Computed values

SCAN0 gives CuGa3As2Se2 [P-4m2] (under an applied pressure of 4.5 GPa) a calculated band gap of 2.17 eV.
hybrid DFT (HSE06) gives Sn3P4 [P-43m] a calculated band gap of 1.53 eV.
hybrid DFT (HSE06) gives Au2Al2SSe3 [C2] a calculated band gap of 2.74 eV.
hybrid DFT (HSE06) gives Zr3HfCN3 [Amm2] (using the Zr3NbCN3 cell parameters) a calculated band gap of 0.00 eV.
hybrid DFT (HSE06) gives VAg4 [Fmmm] a calculated band gap of 0.00 eV.
r2SCAN+rVV10 predicts that PtNiO4 [P2/m] has a calculated band gap of 0.55 eV.
DFT-PBEsol gives La2Ti4PdRh3 [Amm2] (remark: doubtful: it relaxed to a cell whose proportions differ from the given one's by over 8%) a calculated band gap of 0.00 eV.
HISS+SOC gives Rb2TlInBr4 [P2/m] a calculated band gap of 3.61 eV.
hybrid DFT (HSE06) gives Ga5P3As2 [I-4m2] (using the In5P3As2 cell parameters) a calculated band gap of 0.21 eV. Measurements on unstrained GaAs0.4P0.6 (alloy, F-43m) find a band gap of 2.1 eV (300 K).
hybrid DFT (HSE06) predicts that Rh2CuAl4 [P4/mmm] has a calculated band gap of 0.00 eV.
DFT (r2SCAN) predicts that LiZnP [P63mc] has a calculated band gap of 1.66 eV. Measurements on LiZnP (half-Heusler, F-43m) find a band gap of 2.04 eV.
LDA (VWN) predicts that CsNaPH [P3m1] (under an applied pressure of 1 GPa) has a calculated band gap of 1.08 eV.
DFT-PBEsol gives BaPbW2O8 [I-4m2] a calculated band gap of 4.23 eV.
DFT-PBEsol predicts that V2CuC [R-3m] has a calculated band gap of 0.00 eV.
DFT-PBEsol gives W8AlB3 [P422] a calculated band gap of 0.00 eV.
hybrid DFT (HSE06) predicts that La3YO [Pm-3m] (using the La3InO cell parameters) has a calculated band gap of 0.00 eV.
DFT (LDA) gives Sn2Ge2STe3 [R3m] (+3% equibiaxial strain in (0001), other strain components zero) a calculated band gap of 0.43 eV.
hybrid DFT (HSE06) gives MgCd2ZnSO3 [Pm] (+1.6% uniaxial strain along [010]) a calculated band gap of 1.82 eV.
DFT (LDA) predicts that NaInS2 [C2] has a calculated band gap of 1.37 eV. In experiments on NaInS2 (R-3m), the band gap is 2.3 eV.
GW (G0W0 from HSE06) gives CsMgCl3 [Pm-3m] (using the CsCdCl3 cell parameters) a calculated band gap of 6.86 eV. In the lab, unstrained CsMgCl3 (P63/mmc) shows a band gap of 8.5 eV.
HSEsol predicts that Li6H5F [C2/m] has a calculated band gap of 4.84 eV.
HSE03 predicts that GaBAs2 [P3m1] (+2.4% equibiaxial strain in (0001), other strain components zero) has a calculated band gap of 0.49 eV.
hybrid DFT (HSE06) gives BaPb2SnTe4 [P4/mmm] a calculated band gap of 1.03 eV.
r2SCANh predicts that In3B2As5 [Imm2] has a calculated band gap of 0.66 eV.
hybrid DFT (HSE06) gives Ga2S2Te [Cc] a calculated band gap of 2.68 eV.
DFT-PBEsol gives Cd2Zn2SeTe3 [P3m1] a calculated band gap of 0.16 eV.
OFR2 predicts that Zr2PdN [R3m] has a calculated band gap of 0.00 eV.
hybrid DFT (HSE06) predicts that Al5P2As2Sb [R3m] has a calculated band gap of 0.94 eV.
r2SCANh gives Sn2F3Br [Cmcm] a calculated band gap of 3.38 eV.
hybrid DFT (HSE06) predicts that BeAu2SnS4 [I-4] has a calculated band gap of 0.94 eV.
BEEF-vdW gives Sc2O [P63mc] a calculated band gap of 0.00 eV.
r2SCAN-L gives SrLaAu2P2 [P-3m1] (under uniaxial strain of -2.4% in the [11-20] direction) a calculated band gap of 0.00 eV.